Simulation summary

| Compound | Space group | System | Theory | Remark | Result | experimental value |
|---|---|---|---|---|---|---|
| Al₂Tm₅O₂ | Imma, orthorhombic | - | r2SCAN | - | formation energy -1.60 eV per atom | - |
| GaNi₃Te₂ | P6₃/mmc, hexagonal | - | r2SCAN+rVV10 | - | shear modulus 29 GPa; Young's modulus 75 GPa | - |
| tetragonal germanium(IV) oxide | - | - | r2SCANh | without LO-TO splitting | highest zone-center phonon 877 cm⁻¹ | highest zone-centre phonon = 873 cm⁻¹ (rutile-type, 300 K, micro-Raman spectroscopy) |
| 3R-copper(I) ferrite | - | - | r2SCAN+U | - | free path beyond which half of the heat is carried at 300 K by the Boltzmann equation in r2SCAN+U 81.8 nm; share of the heat-carrying phonons' scattering that is by four-phonon collisions at 300 K by the Boltzmann equation in r2SCAN+U 20.0 % | - |
| BaGa2Te2Se2 | Cccm | - | Boltzmann equation in r2SCAN | - | share of the lattice thermal conductivity that is tunnelling between modes at 300 K by the Boltzmann equation in r2SCAN 6.26 %; ratio of the lattice thermal conductivity in r2SCAN at 300 K in the best direction to that in the worst 2.61; lattice thermal conductivity in r2SCAN at 300 K in the worst direction 0.88 W/(m K); mean width of the phonons, as a share of their frequency, in r2SCAN at 300 K 1.8 %; mean lattice thermal conductivity at 300 K by the Boltzmann equation in r2SCAN 1.40 W/(m K) | - |
| MnSr₂S₃ | Pnma, orthorhombic | - | Boltzmann equation in r2SCAN+rVV10 | without scattering by spins | ratio of the best direction's lattice thermal conductivity to the worst's at 300 K by the Boltzmann equation in r2SCAN 2.07; lattice thermal conductivity in its worst direction at 300 K by the Boltzmann equation in r2SCAN 1.68 W/(m K); mean lattice thermal conductivity in r2SCAN with dispersion forces at 300 K 2.5 W/(m K) | - |
| VPtO₄ | I4₁md, tetragonal | - | r2SCAN | - | free path beyond which half of the heat is carried at 300 K by the Boltzmann equation in r2SCAN 82.2 nm; share of the heat-carrying phonons' scattering that is by four-phonon collisions at 300 K by the Boltzmann equation in r2SCAN 4.4 % | - |
| CuBTeS | Cc, monoclinic | - | HSE06 | - | calculated least direct gap 1.74 eV; calculated band gap with spin-orbit coupling 1.71 eV | - |
| BaZnCO₃F₂ | P6₃/m, hexagonal | - | strained cells' levels (r2SCAN, without spin-orbit coupling) | - | electrons' deformation potential 4.2 eV | - |
| zincblende indium monoantimonide | - | - | r2SCAN | - | magnetic moment 0.00 μB per atom | - |
| Ir₅Mn | P2/m, monoclinic | - | r2SCAN | - | width of the hyperbolic range of photon energy 0.00 eV; chroma C* 1; lightness L* 87; redness a* 1; yellowness b* 1; least plasma energy over polarisations 3.83 eV | - |
| PdCaSr₂ | Pnma, orthorhombic | - | G₀W₀@r2SCAN | - | lifetime of electrons at 2 eV by G0W0 3.12 fs; inelastic mean free path of electrons at 2 eV by G0W0 0.5 nm; inelastic mean free path of electrons at 5 eV by G0W0 0.2 nm; lifetime of holes at 2 eV by G0W0 4.0 fs; inelastic mean free path of holes at 2 eV by G0W0 1.1 nm | - |
| TaBi₆O₁₂ | R-3, rhombohedral | - | r2SCAN+rVV10 | - | least plasma energy over polarisations 0.88 eV; ratio of the second-greatest to the greatest of the three principal plasma energies 1; share of sunlight that a flat surface absorbs 82 %; transmittance of daylight through a film 10 nm thick 88 %; plasmonic quality −ε1/ε2 at 1064 nm 0.00; reflectance at 1064 nm 13 % | - |
| Sr(IO₃)₂·H₂O | P2₁/c, monoclinic | - | r2SCAN0 | - | electronic permittivity 2.86; lowest optical vibration at Γ 26 cm⁻¹; highest vibration at Γ, with the longitudinal shift 3793 cm⁻¹ | - |
| ZnLiCsS₂ | I-4m2, tetragonal | - | AMSET without the carriers' screening of phonons (r2SCAN's bands fitted to HSE06's, with spin-orbit coupling) | - | mobility of electrons at 600 K by AMSET 20 cm²/(V s); peak power factor with electrons at 600 K by AMSET 1.9 μW/(cm K²); Seebeck coefficient with 10¹⁹ electrons per cm³ at 600 K by AMSET -229 μV/K; peak figure of merit with electrons at 600 K for an assumed lattice 0.10; mobility of electrons at 600 K by AMSET along the second-best axis 23 cm²/(V s); rate at which polar phonons scatter electrons in the pure crystal at 600 K 286.7 per ps | - |
| Sn₈Te₇Se | R3m, rhombohedral | - | r2SCAN | - | formation energy -0.28 eV per atom | - |
| Bi₂Ba₂O₅ | P2₁/c, monoclinic | - | r2SCAN | - | formation energy -2.09 eV per atom | - |
| Y₃C₂ | C2/m, monoclinic | - | r2SCAN, intrinsic part, bands filled at 300 K | without its moments | spin Hall conductivity in r2SCAN 10 ħ/e S/cm; spin Hall conductivity in r2SCAN with the spin along its own flow 26 ħ/e S/cm | - |
| SnNi₄As₃ (112) surface | Imm2, orthorhombic | spin polarization neglected | r2SCAN | - | surface energy 1.01 J/m² | - |
| Al₃CuAs₂Se₂ | P-4m2, tetragonal | - | HSE06 | - | magnetic moment 0.00 μB per atom | - |
| In₂AgAsTe₂ | I-4m2, tetragonal | - | G₀W₀@r2SCAN, with spin-orbit coupling where it matters, at 300 K | - | density-of-states mass of the holes by G0W0 0.27 mₑ | - |
| Ti₅HfN₅ | Cm, monoclinic | - | r2SCAN | - | volume 10.7 Å³ per atom | - |
| Cu₅Ge (11-23) surface | R32, rhombohedral | - | r2SCAN | - | surface energy 1.31 J/m² | - |
| RhNb₅ | Cmmm, orthorhombic | - | PBEsol | - | bulk modulus 204 GPa | - |